DFT results

Q: What does revM11 give for orpiment (arsenic trisulfide)?
A: The computed band gap is 7.74 eV.
Measurements on it find a band gap of 2.5 eV (monoclinic).

Task: estimate the HSEsol result for silver gallium sulfide (AgGaS2) (space group R3m) (on the lattice of AgAlS2).
Answer: computed band gap 1.49 eV
Measurements on unstrained AgGaS2 (chalcopyrite, I-42d) find a band gap of 2.68 eV.

Q: What does r2SCAN-L give for neodymium cuprate (Nd2CuO4) (space group I4/mmm) (at 3 GPa)?
A: The computed band gap is 0.00 eV.

Q: What does HSE give for RhPdP (space group P4/nmm)?
A: The computed band gap is 0.00 eV.

Task: estimate the TM result for C5H5BO4 (space group P21/c) (+2.4% biaxial strain in the (001) plane).
Answer: computed band gap 2.66 eV

Q: What does PBEsol+DMFT give for FeCo10Ni (space group Pmm2) (at 15 GPa)?
A: The computed band gap is 0.00 eV.

Task: estimate the HSE06+D3(BJ) result for C3H5N3O4 (space group Cc) (at 3 GPa).
Answer: computed band gap 4.89 eV

Task: estimate the HSE12s result for NiFe7 (space group Fm-3m) (remark: not the ground state).
Answer: computed band gap 0.00 eV

Task: estimate the GW (G₀W₀@PBEsol) result for NiAs-type barium oxide (-2.4% biaxial strain in the (11-20) plane).
Answer: computed band gap 3.67 eV
Measurements on unstrained BaO (rocksalt, Fm-3m) find a band gap of 4.0 eV.

Q: What does r2SCAN+SOC give for Cu3Au-type InNi3?
A: The computed band gap is 0.00 eV.
As measured, InNi3 (P63/mmc) has a band gap of 0 eV (a metal, no gap).

Task: estimate the HSE result for PbCd4S3Te2 (space group Cm).
Answer: computed band gap 1.90 eV

Q: What does WC give for Hg4Pd3 (space group Immm)?
A: The computed band gap is 0.00 eV.